| crystal | symmetry | system | observed | theory | remark | result |
|---|---|---|---|---|---|---|
| ScNi2Si2 | I4/mmm | - | a = 3.806, c = 9.579 Å (tetragonal) | DFT (PBEsol) | - | lattice parameter a 3.7685 Å; lattice parameter c 9.5346 Å |
| zinc blende AlN with Mg on 16.7% of the cation sites and Zr on 16.7% of the cation sites | - | stress-free, one quasi-random Al32Mg8Zr8N48 cell | - | DFT-LDA | not checked against measurements | lattice parameter a 4.491 Å |
| layered hexagonal (held flat) Al0.67Sc0.33N with In on 8.33% of the cation sites | - | stress-free, one quasi-random Al28Sc16In4N48 cell | - | DFT (r2SCAN) | not checked against measurements | lattice parameter a 3.472 Å; lattice constant c 4.353 Å |
| wurtzite Ga0.75Sc0.25N with Al on 16.7% of the cation sites | - | stress-free, one quasi-random Ga28Sc12Al8N48 cell | - | r2SCAN+rVV10 | - | lattice parameter a 3.257 Å; lattice constant c 5.150 Å |
| wurtzite Al0.75Sc0.25N with O on 6.25% of the anion sites and compensating vacancies on 2.08% of the cation sites | - | (0001) film at 0% biaxial strain, one quasi-random Al35Sc12N45O3 cell | - | DFT-LDA | not checked against measurements | lattice parameter a 3.203 Å; lattice constant c 4.946 Å |
| halite-structured AlN with a cation-site Be occupancy of 4.17% and an anion-site O occupancy of 4.17% | - | zero pressure, one Al46Be2N46O2 SQS | - | DFT-LDA | not checked against measurements | lattice parameter a 4.003 Å |
| MoCoB | Pnma | b is the shortest and c the longest lattice vector | a = 5.741, b = 3.232, c = 6.634 Å (diffraction, on the paper's own axes) | DFT (r2SCAN) | - | lattice parameter a 5.707 Å; b 3.223 Å; lattice parameter c 6.564 Å |
| In-doped wurtzite AlN with In on 41.7% of cation sites | - | zero pressure, one Al28In20N48 SQS | - | hybrid DFT (HSE06) | not checked against measurements | lattice parameter a 3.278 Å; lattice constant c 5.283 Å |
| B2 AuCd | Pm-3m | - | a = 3.312 Å (β, bcc, phase stable above 100 °C) | RPBE | the lattice has imaginary phonons at 295 K in one or more functionals | lattice parameter a 3.4318 Å |
| layered hexagonal phase of Al0.75Sc0.25N with a lanthanum cation fraction of 16.7%, constrained to stay flat | - | epitaxially strained to the (0001) plane of the wurtzite phase at -2% biaxial strain, single Al28Sc12La8N48 SQS | - | DFT (r2SCAN) | not checked against measurements | lattice parameter a 3.302 Å; lattice constant c 5.493 Å |
| BaTiSe3 | P63/mmc | - | a = 7.054, c = 6.033 Å (2H-BaNiO3 type) | DFT (r2SCAN) | without dispersion, so weakly bound layers or chains may lie too far apart | lattice parameter a 7.088 Å; lattice parameter c 6.040 Å |
| Heusler MgNi2In | Fm-3m | - | a = 6.167 Å (Cu2MnAl type) | DFT (PBEsol) | - | lattice parameter a 6.097 Å |
| MoSi2-type Ti2Pd | I4/mmm | - | a = 3.09, c = 10.04 Å (C11b) | DFT (r2SCAN) | - | lattice parameter a 3.101 Å; lattice parameter c 9.939 Å |
| Al,F-codoped polar orthorhombic ZrO2 (Pca2₁) with Al on 6.25% of cation sites and F on 3.12% of anion sites | - | zero pressure, one Zr30Al2O62F2 SQS | - | hybrid DFT (HSE06) | not checked against measurements | lattice parameter a 5.283 Å; lattice parameter b 5.037 Å; lattice constant c 5.071 Å |
| perovskite-type SrTiO3 | - | (111) film clamped to the lattice of SrNbO3, space group Cc, pseudocubic axes a ≤ b ≤ c | - | DFT (PBEsol) | not checked against measurements | lattice parameter a 3.950 Å; b 3.955 Å; lattice parameter c 3.955 Å; volume per f.u. 61.70 Å³; avg. ∠M–X–M (X = anion linking MX₆ octahedra) 168.8 °; maximum deviation of the cell angles from 90° 1.7 ° |
| Be-doped rocksalt Zn0.67Mg0.33O with 16.7% of the cation sites substituted | - | zero pressure, one Zn24Mg16Be8O48 SQS | - | DFT (r2SCAN) | not checked against measurements | lattice parameter a 4.223 Å |
| polar o-Hf0.5Zr0.5O2 with 18.8% of the cations replaced by Gd and 4.69% of the O sites left vacant as compensation | - | zero pressure, one Hf13Zr13Gd6O61 SQS | - | r2SCAN+rVV10 | not checked against measurements; the polar phase is strongly distorted; a more distorted form of the stress-free polar phase is lower | lattice parameter a 5.253 Å; lattice parameter b 5.141 Å; lattice constant c 5.151 Å |
| molybdenum disilicide (MoSi2) | I4/mmm | C11b crystal structure, hydrostatic pressure held at 8 GPa | MoSi2 (tetragonal, I4/mmm) at ambient pressure: a = 3.2, c = 7.85 Å | DFT (r2SCAN) | - | lattice parameter a 3.163 Å; lattice parameter c 7.744 Å |
| TiO2 crystallized in the anatase phase | - | (100) film at -3% biaxial strain, space group Imma, the ideal anatase cell's axes | - | r2SCAN+rVV10 | not checked against measurements; its symmetry isn't settled | lattice parameter a 3.866 Å; b 3.662 Å; lattice parameter c 9.242 Å; volume per f.u. 32.70 Å³ |
| B-doped wurtzite Al0.67Sc0.33N with B on 4.17% of cation sites | - | zero pressure, one Al30Sc16B2N48 SQS | - | r2SCAN+rVV10 | not checked against measurements | lattice parameter a 3.264 Å; lattice constant c 4.919 Å |
| wurtzite Al0.67Sc0.33N doped with Zn on 6.25% of cation sites and charge-compensated by vacancies on 2.08% of the N sites | - | zero pressure, one Al29Sc16Zn3N47 SQS | - | r2SCAN+rVV10 | not checked against measurements | lattice parameter a 3.275 Å; lattice constant c 5.006 Å |
| silicon (Si) | Fd-3m | with an isotropic external pressure maintained at 4 GPa | - | DFT (PBEsol) | - | lattice parameter a 5.365 Å |
| 4-formula-unit perovskite SrTiO3 cell containing 1 In and 1 Nb in place of Ti atoms | - | lowest-energy config. found, stress = 0, SG P1, pseudocubic a ≤ b ≤ c | - | DFT (PBEsol) | not checked against measurements | lattice parameter a 3.963 Å; b 3.974 Å; lattice parameter c 3.988 Å; volume per f.u. 62.81 Å³; avg. ∠M–X–M (X = anion linking MX₆ octahedra) 163.2 °; maximum deviation of the cell angles from 90° 0.2 ° |
| La-doped wurtzite GaN with La on 8.33% of cation sites | - | (0001) film, ε_xx = ε_yy = -3%, single SQS cell (Ga44La4N48) | - | r2SCAN+rVV10 | not checked against measurements | lattice parameter a 3.151 Å; lattice constant c 5.351 Å |
| w-Al0.67Sc0.33N with 2.08% P on the anion sublattice | - | zero pressure, one Al32Sc16PN47 SQS | - | DFT (PBEsol) | not checked against measurements | lattice parameter a 3.286 Å; lattice constant c 4.984 Å |
| wurtzite ZnO with Mg on 16.7% of the cation sites | - | (0001) film at +1% biaxial strain, one quasi-random Zn40Mg8O48 cell | - | DFT-LDA | not checked against measurements | lattice parameter a 3.227 Å; lattice constant c 5.082 Å |
| polar orthorhombic (Pca21) ZrO2 with Cd on 6.25% of the cation sites and compensating vacancies on 3.12% of the O sites | - | stress-free, one quasi-random Zr30Cd2O62 cell | - | DFT-LDA | not checked against measurements | lattice parameter a 5.212 Å; lattice parameter b 5.014 Å; lattice constant c 5.070 Å |
| perovskite-phase SrTiO3 with Y occupying 3 of the Sr sites and Al occupying 3 of the Ti sites in 8 formula units | - | one special quasirandom structure, stress-free, space group P1, pseudo-cubic axes ordered a ≤ b ≤ c | - | r2SCAN+rVV10 | not checked against measurements | lattice parameter a 3.811 Å; b 3.812 Å; lattice parameter c 3.827 Å; volume per f.u. 55.60 Å³; avg. ∠M–X–M (X = anion linking MX₆ octahedra) 161.7 °; maximum deviation of the cell angles from 90° 0.1 ° |
| B3-type ZnO with cation-site occupancies of 8.33% Li and 8.33% Ga | - | zero pressure, one Zn40Li4Ga4O48 SQS | - | r2SCAN+rVV10 | not checked against measurements | lattice parameter a 4.519 Å |
| Er-doped rocksalt GaN with 4.17% of the cation sites substituted | - | zero pressure, one Ga46Er2N48 SQS | - | DFT (PBEsol) | not checked against measurements | lattice parameter a 4.253 Å |
| wurtzite AlN with Dy on 16.7% of the cation sites | - | stress-free, one quasi-random Al40Dy8N48 cell | - | DFT (PBEsol) | not checked against measurements | lattice parameter a 3.229 Å; lattice constant c 5.083 Å |
| NbCoSi | Pnma | b is the shortest and c the longest lattice vector | - | DFT (r2SCAN) | - | lattice parameter a 6.213 Å; b 3.638 Å; lattice parameter c 6.997 Å |